With DFT-PBEsol, we obtain for zircon-type scandium phosphate [I4_1/amd] (-1% isotropic strain within the (001) plane) a low-frequency dielectric constant of 11.4.
Calculations on RhNiCu [I4mm] with SevenNet-0 (machine-learned potential) yield a C44 of 103.6 GPa, a ν_VRH of 0.360, a longitudinal sound velocity vl (polycrystalline) of 5.585 km/s, an aggregate shear-wave velocity VS of 2.610 km/s and an elastic-constant Debye temperature TD of 377.6 K.
Calculations on InBSbAs [P3m1] with DFT-PBE (remark: doubtful: it includes the strain energy of another functional's geometry) yield an E_form of 0.16 eV atom⁻¹.
Calculations on a sheet of Bi2SSeTe (+0.75% biaxial strain in its plane) with DFT-PBEsol (remark: doubtful) yield an electron affinity of 4.77 eV.
Calculations on FeNiB [Ima2] (+1.2% isotropic strain within the (001) plane) with DFT-PBEsol yield a cell volume per atom of 8.7 Å3/atom.
Calculations on SnGe3S4 [Pm] with DFT-PBE (remark: doubtful: it includes the strain energy of another functional's geometry) yield an E_form of -0.30 eV atom⁻¹.
Calculations on NbFe6Ge6 [P6/mmm] (NSP calculation) with DFT-PBE yield a cell length a of 5.030 angstrom, a lattice parameter c of 7.787 angstrom, a theoretical density of 8.408 g/cm^3 and a mean nearest-neighbour (NN) spacing of 2.458 angstrom. Experiment gives NbFe6Ge6 (P6/mmm) a = 5.032, c = 8.047 Å (powder X-ray diffraction).
Calculations on KSbSe2 [P2/c] (-4.5% biaxial strain in the (100) plane) with DFT-PBE yield an elastic strain energy of 12.49 meV/atom and an average in-plane stress (tensile positive) of -1.323 GPa.
With PBE0@PBE, we obtain for a sheet of MoSe2 (+2% biaxial strain in its plane) an E_vac − E_VBM of 5.94 eV.
With DFT-PBEsol, we obtain for rock-salt SnSb [Fm-3m] (+2% biaxial strain in the (001) plane) a near-Fermi-level density of states (DOS, window half-width ≈ 0.2 eV) of 0.485 states/eV per atom, an average vF of 12.72 10⁵ m/s, an elastic strain energy of 9.652 meV/atom and an average in-plane stress (tensile positive) of 2.821 GPa.
With DFT-HSE06, we obtain for WMoSe2S2 [P-6m2] a computed energy band gap of 0.98 eV. As measured, WMoSe2S2 (alloy, P63/mmc) has an optical gap of 1.74 eV (nanostructure, UV-Vis absorbance).
With PET-OMat-S (machine-learned potential), we obtain for TiSiC2 [P3m1] (+1% isotropic strain within the (0001) plane) a cell volume per atom of 12.0 Å3/atom.
Calculations on KNi2In9 [P6/mmm] (-1% isotropic strain within the (11-20) plane) with DFT-PBEsol yield a (11-20) out-of-plane strain of 0.838 %.
Calculations on RuNi2Si6 [Immm] with PET-OMat-S (machine-learned potential) yield a VRH shear modulus G of 45.26 GPa and a Young's modulus E in the Hill approximation of 124.0 GPa.
With rVV10, we obtain for rock-salt zirconium carbide [Fm-3m] a B0 of 216 GPa. Measurements on it find a bulk modulus of 223 GPa (cubic, 293 K, polycrystal average from single-crystal data).
With Stillinger-Weber (force field), we obtain for CdZnSSe [Pmm2] (+0.8% [001] uniaxial strain) (remark: without LO-TO splitting) a top zone-centre optical mode of 429 cm⁻¹.
Calculations on vanadium disulfide [P-3m1] with DFT (LDA) (remark: without LO-TO splitting) yield a top zone-centre optical mode of 458 cm⁻¹. Experiment gives it a highest zone-centre phonon of 390 cm⁻¹ (powder, 5 K, far-infrared absorption in a CsI pellet).
With DFT-PBE, we obtain for ScBi2FeO6 [R3] a cell volume per atom of 13.6 Å3/atom.
With optB88-vdW, we obtain for zirconium nitride [P6_3/mmc] a lowest zone-centre optic mode frequency (negative when imaginary) of 171.6 cm⁻¹.
With HSE06@PBE, we obtain for Pb5Ge3O8 [Cm] a computed lowest direct band-gap energy E_dir of 1.786 eV.
Calculations on InGa3Se3S [P3m1] (at a pressure of 1.5 GPa) with rev-vdW-DF2 yield an effective mass of electrons of 0.09 m0.
Calculations on Cs2LuAgI6 [Fm-3m] with DFT-PBEsol yield a hole conductivity effective mass (directional harmonic mean) of 0.475 m0.
With DFT-HSE06, we obtain for SiGe [R3m] (-3% biaxial strain in (11-20), no Poisson relaxation) a computed lowest direct band-gap energy E_dir of 1.423 eV.
With rev-vdW-DF2, we obtain for WMo3S8 [Pmm2] a hole conductivity effective mass (directional harmonic mean) of 0.763 m0.